- SbCl5·H2O (P1, no. 1): hybrid DFT (HSE06) calculated band gap 3.56 eV
- NaBa2O2Br (Imm2): r2SCAN+rVV10 calculated band gap 2.67 eV
- LiIrO3 (Fddd): DFT (r2SCAN) calculated band gap 0.00 eV
- ordered In0.5Al0.5Cl2 (Pnna, no. 52): r2SCAN+rVV10 calculated band gap 4.26 eV
- K2CuAuCl6 (C2/m): HSEsol calculated band gap 1.51 eV
- TlAuS (Cmcm, no. 63): hybrid DFT (HSE06) calculated band gap 1.05 eV
- CsSrCl3 (Cmcm): hybrid DFT (HSE06) calculated band gap 6.80 eV
- SrSi2O5 (C2/c): DFT-PBE calculated band gap 4.54 eV
- lanthanum gallate (Cmcm, no. 63): hybrid DFT (HSE06) calculated band gap 4.34 eV; vs expt.: LaGaO3 (orthorhombic perovskite, Pnma): band gap 4.4 eV
- LiMnGeF7 (Pnn2, no. 34): r2SCAN+rVV10 calculated band gap 3.06 eV
- Be6Nb2VN9 (Cm, no. 8): DFT (r2SCAN) calculated band gap 2.07 eV
- FePS (P21/c, no. 14): hybrid DFT (HSE06) calculated band gap 2.09 eV; vs expt.: band gap 0.25 eV (arsenopyrite type, ceramic, thermal gap, from data above 500 K, resistivity versus temperature)
- KCaAs (P4/nmm, no. 129): HSEsol calculated band gap 2.08 eV
- Be2SiON2 (Pmc21): DFT (r2SCAN) calculated band gap 6.01 eV
- tetragonal perovskite strontium stannate: DD-r2SCANH with spin-orbit coupling calculated band gap 4.78 eV; vs expt.: SrSnO3 (orthorhombic perovskite, Pnma): band gap 4.27 eV (indirect)
- CsRbCN2 (P-3m1, no. 164): hybrid DFT (HSE06) calculated band gap 3.19 eV
- CuNi3Sn2S8 (Imm2, no. 44): DFT (r2SCAN) calculated band gap 0.00 eV
- BaYCuS3 (Cmcm, no. 63): hybrid DFT (HSE06) calculated band gap 2.11 eV
- Si4BC4S (P3m1): hybrid DFT (HSE06) calculated band gap 1.91 eV
- Ba2PdWO6 (Fm-3m, no. 225): DFT-PBE calculated band gap 0.87 eV
- Pb2MgTeO6 (R-3, no. 148): hybrid DFT (HSE06) calculated band gap 4.18 eV
- dicalcium magnesium disilicate (P21/c, no. 14): DD-r2SCANH calculated band gap 8.53 eV; vs expt.: Ca2MgSi2O7 (P-421m): optical gap 7.0 eV (roughly, between 10 K and room temperature, from the excitation spectra of Eu²⁺)
- LuCl2F (P63/mmc, no. 194): r2SCAN+rVV10 calculated band gap 5.13 eV
- RbAgO (I4/mmm, no. 139): hybrid DFT (HSE06) calculated band gap 2.89 eV
- lutetium oxyselenide (P-3m1, no. 164): hybrid DFT (HSE06) calculated band gap 3.03 eV
- ordered Ba0.75Sr0.25I2 (I4/mmm, no. 139): hybrid DFT (HSE06) calculated band gap 4.16 eV
- Rb2TlScBr6 (Fm-3m, no. 225): hybrid DFT (HSE06) calculated band gap 3.85 eV
- lithium calcium borate (P63/m, no. 176): DFT (r2SCAN) calculated band gap 4.82 eV
- Tl2CuCoFeS4 (P4222): HSE06+D3 calculated band gap 1.64 eV
- LiAg2IrF6 (R-3, no. 148): hybrid DFT (HSE06) calculated band gap 3.05 eV
- Na2BaTiSe4 (Fddd, no. 70), spin-paired calculation: DFT-PBE calculated band gap 1.56 eV
- pyrite-type lead(IV) oxide: DFT-PBE calculated band gap 0.00 eV; vs expt.: PbO2 (β, P42/mnm): optical gap 1.7 eV